{"formula": "F6 Na1 Ta1", "sg": "P4₂/mcm, no. 132", "xc": "DFT (PBEsol)", "crystal density [g/cm³]": 4.665, "avg. NN distance rNN [Å]": 1.963, "unit-cell parameter a [Å]": 4.934, "unit-cell parameter c [Å]": 9.296}
{"formula": "pyrite-type SiO₂", "sg": "Pa3̄, no. 205", "xc": "non-SCC DFTB (tight binding)", "mean atomic volume [Å3/atom]": 7, "experimental value": "SiO2 (P3221): volume 12.56 Å³/atom (diffraction)"}
{"formula": "Al1 Fe1 Mn1 W1", "sg": "F4̄3m, no. 216", "xc": "DFT (PBEsol)", "mean atomic volume [Å3/atom]": 12}
{"formula": "Li2TeCl6", "sg": "P-31m", "case": "+4.5% uniaxial strain along [1-100]", "xc": "N12", "calculated minimum direct band gap [eV]": 2.836}
{"formula": "ordered Hf₀.₅Ti₀.₅O₂", "sg": "Cmmm, no. 65", "xc": "hybrid DFT (HSE06)", "Debye temperature derived from elastic moduli [K]": 607.8}
{"formula": "C6 Cr1 Nb2 Ta3", "sg": "P3m1, no. 156", "case": "-1.5% strain applied along the [11̄00] axis", "xc": "PET-OMat-S (machine-learned potential)", "ΔE vs. the undeformed cell [meV per atom]": 2.965, "σ (uniaxial, tension positive) [GPa]": -5.845}
{"formula": "In3 Mn1 Sr1", "sg": "Pm3̄m, no. 221", "case": "+2% strain applied along the [001] axis", "xc": "HLE16", "net magnetic moment μ [μB per atom]": 0.0}
{"formula": "Ga1 Li1 Y1", "sg": "C2/m, no. 12", "xc": "DFT (r2SCAN)", "E_form [eV atom⁻¹]": -0.4}
{"formula": "B2 O6 Pb1 Sn1", "sg": "R3̄, no. 148", "xc": "DFT (PBEsol)", "Hill-averaged shear modulus GH [GPa]": 47.84, "Hill-averaged Young's modulus [GPa]": 126.5, "single-crystal elastic constant C11 [GPa]": 246.2, "single-crystal elastic constant C12 [GPa]": 94.53, "single-crystal elastic constant C13 [GPa]": 87.29}
{"formula": "Co2 Fe1 Ni3", "sg": "P4/mmm, no. 123", "xc": "DFT (r2SCAN)", "net magnetic moment μ [μB per atom]": 1.4}
{"formula": "Bi2 Ge2 Te5", "sg": "P1, no. 1", "case": "P1 ordered phase, 61% dissimilar pairs", "xc": "DFT (r2SCAN)", "electron effective mass m* [m0]": 0.13}
{"formula": "Ag1 Cu3 Sn4 Zr2", "sg": "C222, no. 21", "xc": "PET-OMAD-S (machine-learned potential)", "remark": "without LO-TO splitting", "highest phonon wavenumber at q = 0 (without LO–TO splitting) [cm^-1]": 234}
{"formula": "Y3TiCo8", "sg": "R3m", "case": "at 5 GPa", "xc": "PBEsol+DMFT", "largest persistent d-electron local moment in the paramagnet [Bohr magnetons]": 0.340, "max. d-shell μ_inst [Bohr magnetons]": 1.649, "QP mass enhancement": 1.556}
{"formula": "C₆H₉N₃S₂", "sg": "P2₁, no. 4", "case": "+2.4% biaxial (001) strain at constant perpendicular cell length", "xc": "HSE06+D3(BJ)", "calculated electronic band gap [eV]": 3.0}
{"formula": "Ru2AgCu5", "sg": "P3m1", "case": "+3% uniaxial strain along [0001]", "xc": "vdW-DF-cx", "DOS near EF (about ±0.2 eV) [states/eV per atom]": 0.799}
{"formula": "Cr1 Fe5 In2", "sg": "I4/mmm, no. 139", "xc": "DFT (PBEsol)", "calculated electronic band gap [eV]": 0.0}
{"formula": "C6 N6 O3", "sg": "P2₁, no. 4", "case": "at p = 2 GPa", "xc": "rVV10", "electron effective mass m* [m0]": 2.12}
{"formula": "Cu1 Ga3 La2 Pd4", "sg": "P4̄m2, no. 115", "xc": "DFT (r2SCAN)", "DOS near EF (about ±0.2 eV) [states/eV per atom]": 0.632}
{"formula": "MgGe2ZnO4", "sg": "Pmm2", "xc": "RPA@r2SCAN", "E_form [eV atom⁻¹]": -1.4}
{"formula": "Be2 Mg3 Se4 Te1", "sg": "Imm2, no. 44", "xc": "DFT (r2SCAN)", "directionally averaged hole effective mass (harmonic mean) [m0]": 0.600}
{"formula": "Hf1 S6 Sn1 Ta1", "sg": "P3m1, no. 156", "xc": "DFT (LDA)", "DOS near EF (about ±0.2 eV) [states/eV per atom]": 0.267}
{"formula": "PbMoF6", "sg": "P312", "case": "+3% uniaxial strain along [0001]", "xc": "sX-LDA", "net magnetic moment μ [μB per atom]": 0.2}
{"formula": "Bi2 Ge2 Se5", "case": "2D sheet", "xc": "DFT (r2SCAN)", "remark": "doubtful", "directionally averaged hole effective mass (harmonic mean) [m0]": 1.024}
{"formula": "Ca1 Cu4 Mg1 Sb4 Sr2", "sg": "C2/m, no. 12", "case": "+1% biaxial (001) strain at constant perpendicular cell length", "xc": "hybrid DFT (HSE06)", "DOS near EF (about ±0.4 eV) [states/eV per atom]": 0.052}
{"formula": "Cl6 Fe2 Pb1", "sg": "P3̄1m, no. 162", "xc": "DFT (r2SCAN)", "net magnetic moment μ [μB per atom]": 0.9}
{"formula": "Al3 Co1 Cu3 Pt1", "sg": "P4mm, no. 99", "xc": "PBEsol+DMFT", "calculated electronic band gap [eV]": 0.0}
{"formula": "chalcopyrite CuAlS2", "sg": "I-42d", "case": "-0.5% biaxial strain in the (001) plane", "xc": "hybrid DFT (HSE06)", "calculated electronic band gap [eV]": 3.2, "experimental value": "unstrained CuAlS2 (I-42d): band gap 3.5 eV (optical absorption and thermoreflectance)"}
{"formula": "Ge1 Ni2 V1", "sg": "I4/mmm, no. 139", "xc": "DFT (PBEsol)", "E_form [eV atom⁻¹]": -0.3}
{"formula": "Hf1 Mg1 N2", "sg": "P3m1, no. 156", "xc": "PET-OMAD-S+D3(BJ) (machine-learned potential)", "E_form [eV atom⁻¹]": -1.6}
{"formula": "Mn3FeCo4", "sg": "I4/mmm", "xc": "MACE-MPA-0 (machine-learned potential)", "bulk elastic modulus [GPa]": 98}
{"formula": "Co4 Fe3 Ge1", "sg": "P4/mmm, no. 123", "xc": "AM05", "DOS near EF (about ±0.2 eV) [states/eV per atom]": 0.903, "degree of spin polarisation around EF [%]": -57.61, "largest single-site spin moment (m_max) [Bohr magnetons]": 2.736}
{"formula": "Cd2 F6 Mg1", "sg": "P3̄1m, no. 162", "xc": "CHGNet 0.3.0 (machine-learned potential)", "frequency of the lowest Γ-point optical mode (negative values denote imaginary frequencies) [cm^-1]": 22.69}